DFT results

rock-salt LiCl, +0.8% [001] uniaxial strain | PBE | calculated direct band gap: 6.218 eV [expt.: unstrained LiCl (NaCl structure, Fm-3m): band gap = 9.4 eV]
ordered Ga0.5Al0.5BN2 [Amm2], +1% [100] uniaxial strain | LDA | calculated direct band gap: 3.176 eV
Ca2NCl [R-3m], -3% uniaxial strain along [0001] | HSE06@PBE | calculated direct band gap: 3.607 eV
ZnO [P63/mmc] | GW (G0W0@PBE) | calculated direct band gap: 1.913 eV [expt.: ZnO (P63mc): band gap = 3.37 eV (powder, 10 K, photoluminescence)]
wurtzite ZnSe [P63mc] | HSEsol | calculated direct band gap: 2.155 eV [expt.: band gap = 2.8 eV (wurtzite, 300 K, direct)]
Si [C2/m] | PBE0 | calculated direct band gap: 1.834 eV [expt.: Si (Fd-3m): smallest direct gap = 3.5 eV (approximate value)]
cubic HfO2 [Fm-3m] | GW (G0W0@PBE) | calculated direct band gap: 5.405 eV [expt.: HfO2 (phase not stated): smallest direct gap = 5.9 eV]
rhombohedral BiFeO3 [R3c], at 5 GPa | PBE | calculated direct band gap: 0.917 eV
GaTe, free-standing 2D crystal, +1% in-plane biaxial strain | HSE06@PBE | calculated direct band gap: 2.264 eV
Bi2S3, free-standing 2D crystal | HSE06 | calculated direct band gap: 2.042 eV
Pb3ZrTi2O9 [P4mm], ε_biax = -1% in the (001) plane | PBE | calculated direct band gap: 2.097 eV
Al3Ga3As4Sb2 [Cm] | HSE06@PBE | calculated direct band gap: 1.139 eV
ordered Ge0.25Si0.75O2 [Immm] | AM05 | calculated direct band gap: 3.407 eV
SiWO5 [Pm], +1% biaxial strain in the (001) plane | GLLB-SC | calculated direct band gap: 4.175 eV
CdBeSSe [P3m1] | PBE | calculated direct band gap: 1.142 eV
Y2Si2O7 [P21/m] | HSE06@PBE | calculated direct band gap: 7.051 eV
InGaAl4N6 [Cm] | PBEsol | calculated direct band gap: 2.267 eV
Mg2ZnO3 [P-3m1], +1.6% uniaxial strain along [0001], other dimensions held | GW (G0W0@PBE) | calculated direct band gap: 5.118 eV
BeS [P63/mmc] | GW (G0W0@PBE) | calculated direct band gap: 4.442 eV
ordered Si0.5Sn0.5 [P3m1], ε_biax = -1.5% in the (0001) plane | HSE06 | calculated direct band gap: 1.042 eV
Tl6TeO6 [R-3], +2.25% strain along [1-100], no Poisson relaxation | HSE06@PBE | calculated direct band gap: 2.465 eV
ordered Ba0.5Ca0.5Hf0.5Ti0.5O3 [I-4] | HSE06 | calculated direct band gap: 4.428 eV
ordered Ba0.5Sr0.5Mg2Bi2 [P-3m1], +2.4% strain along [1-100], no Poisson relaxation | HSE06@PBE | calculated direct band gap: 0.859 eV
ZrTi3O8 [P2] | AM05 | calculated direct band gap: 2.786 eV